Mn2FeSn (No. 44)
functional: r2SCAN
volume: 15 Å³ per atom

GaAl3O6 (R-3)
functional: r2SCAN+rVV10
volume: 9 Å³ per atom

Chevrel-phase AgMo6Se8
functional: r2SCAN
volume: 21 Å³ per atom

In12V(PF6)11F6 (No. 164)
functional: r2SCAN
volume: 15 Å³ per atom

Zn12Mo11SeO48 (No. 5)
functional: r2SCANh
volume: 11 Å³ per atom

orthorhombic PtSi (Pnma)
functional: r2SCAN+rVV10
volume: 15 Å³ per atom
experiment: volume = 14.95 Å³/atom (diffraction)

Ba3GaN3 (No. 176)
functional: r2SCAN
volume: 23 Å³ per atom

cubic ZrPt3
functional: r2SCAN
volume: 16 Å³ per atom
experiment: volume = 15.88 Å³/atom (diffraction)

AlTi15N16 (No. 229)
functional: r2SCAN
volume: 9 Å³ per atom

BaCr(PO4)2 (No. 12)
functional: r2SCAN+U
volume: 13 Å³ per atom

Bi11GaF36 (No. 5), without spin polarization
functional: r2SCAN0
volume: 13 Å³ per atom

SrMg2O3 (P-3m1)
functional: r2SCAN
volume: 12 Å³ per atom

sanbornite (BaSi2O5)
functional: r2SCAN+rVV10
volume: 15 Å³ per atom
experiment: volume = 15.05 Å³/atom (diffraction)

RbGd2AgS4 (No. 63)
functional: r2SCAN+rVV10
volume: 25 Å³ per atom

Au7CdAl2 (No. 139)
functional: r2SCAN
volume: 18 Å³ per atom

K2MgTe2 (Ibam)
functional: r2SCAN+rVV10
volume: 37 Å³ per atom

Ta4NiB (P4/mcc)
functional: r2SCAN
volume: 14 Å³ per atom

Mg8Cd8O15Te (No. 1)
functional: r2SCANh
volume: 12 Å³ per atom

Zn12Mo11TeO48 (No. 5)
functional: r2SCANh
volume: 11 Å³ per atom

Ba2Ni3 (No. 164)
functional: rev-vdW-DF2
volume: 27 Å³ per atom

Ti3MoB4 (No. 38)
functional: r2SCAN
volume: 10 Å³ per atom

Ag16BiMg7O32 (No. 82), without spin polarization
functional: r2SCAN
volume: 12 Å³ per atom

Pr4Pt3Te (No. 63)
functional: r2SCAN
volume: 27 Å³ per atom

Y4SnS2 (No. 63)
functional: r2SCAN
volume: 25 Å³ per atom

YWN2 (No. 2)
functional: r2SCAN
volume: 12 Å³ per atom

Na2SO3 (P-3), no spin
functional: r2SCAN
volume: 13 Å³ per atom
experiment: Na2SO3 (P-3): volume = 13.10 Å³/atom (diffraction)

BiSc3S6 (No. 15)
functional: r2SCAN+D4
volume: 23 Å³ per atom

Ti4Al3C6 (P63/mmc)
functional: r2SCANh
volume: 10 Å³ per atom

monoclinic FeAsO4
functional: HSE06
volume: 13 Å³ per atom
experiment: volume = 12.36 Å³/atom (diffraction)

ordered In0.5GaAl0.5O3 (No. 2)
functional: r2SCAN+rVV10
volume: 11 Å³ per atom

MgAg3In3 (R3m)
functional: r2SCAN
volume: 21 Å³ per atom

ErAgSe2 (No. 19)
functional: r2SCAN+rVV10
volume: 24 Å³ per atom
experiment: volume = 24.79 Å³/atom (diffraction)